DFT results

According to HSE06@PBE, dilithium metasilicate (Cmc2_1) has a calculated bandgap energy of 7.1 eV.

At the optB88-vdW level, HfMoN2 (P-6m2) shows an atomic volume of 11 Å³ per atom.

According to DFT (PBEsol), Rb2CaHfSe4 (C2/m) (+1.2% uniaxial strain along [100]) has a cell parameter a of 15.97 Å, a lattice parameter b of 4.028 Å, a unit-cell edge length c of 7.201 Å, a mass per unit volume of 5.139 g cm⁻³, a mean nearest-neighbor separation of 2.877 Å and a distance from rubidium to the closest atom in its first coordination shell of 3.350 Å.

At the MEAM (force field) level, wurtzite aluminium nitride (P6_3mc) (-0.5% uniaxial strain along [1-100]) shows a strain energy of 0.149 meV atom⁻¹ and an axial stress under uniaxial loading (tensile positive) of -0.920 GPa.

According to BLYP, LiMgP (P4/nmm) has a hole eff. mass (directional harmonic avg.) of 0.611 m0.

According to CHGNet 0.3.0 (machine-learned potential), spherocobaltite (cobalt(II) carbonate) (+1.5% uniaxial strain along [0001]) (remark: without LO-TO splitting) has an ω_max(Γ) of 1094 cm⁻¹.

Experiment gives MgSnO3 (phase not stated) an optical gap of 3.38 eV (film, direct allowed, spray-deposited from 1:1 Mg:Sn solution, annealed at 500 C, Tauc plot). At the LDA+U level, magnesium metastannate (C2/m) shows a calculated bandgap energy of 2.1 eV.

In the lab, unstrained LiLa4CuO8 (Cmmm) shows a volume of 12.96 Å³/atom (diffraction). At the DFT-LDA level, LiLa4CuO8 (Cmmm) (+1.6% uniaxial strain along [100]) shows an atomic volume of 13 Å³ per atom.

According to PBE+D3(BJ), Na3Cl2Br (Immm) has a calculated direct band gap of 4.428 eV.

According to MACE-MPA-0 (machine-learned potential), ordered CdS0.5Se0.5 (R3m) (remark: without LO-TO splitting) has an ω_max(Γ) of 240 cm⁻¹.

According to vdW-DF-cx, MoSSe (P3m1) (remark: doubtful: it includes the strain energy of another functional's geometry) has an enthalpy of formation of -0.9 eV atom⁻¹.

At the MACE-MPA-0 (machine-learned potential) level, GeHf2O6 (C222) (remark: without LO-TO splitting) shows an ω_max(Γ) of 894 cm⁻¹.

Experiment gives FeNi3 (Pm-3m) an ordered moment of 2.97 μB (for Fe, neutron diffraction). According to DFT (PBE), awaruite (FeNi3) has a density of states N(E) averaged over approximately EF ± 0.2 eV of 0.732 states/eV per atom, a spin polarization around the Fermi energy of -57.74 % and a maximum spin magnetic moment on a single atom of 2.825 μ_B.

At the PET-OMAD-S (machine-learned potential) level, Ga2AlN3 (Cm) (-3% biaxial strain in the (100) plane) shows an atomic volume of 11 Å³ per atom.

At the r2SCAN+D3(BJ) level, W3MoS4Te4 (Pm) (+3% uniaxial strain along [010], other dimensions held) shows a mean nearest-neighbor separation of 2.555 Å, a distance from tellurium to the closest atom in its first coordination shell of 2.699 Å and a longest Te–X distance (X = first-shell neighbor) of 2.776 Å.

At the DFT (PBEsol) level, InGaO3 (R-3) (-0.8% biaxial strain in the (0001) plane) shows a hole eff. mass (directional harmonic avg.) of 1.566 m0, a strain energy of 1.853 meV atom⁻¹ and an average in-plane normal stress (+ tensile, − compressive) of -3.062 GPa.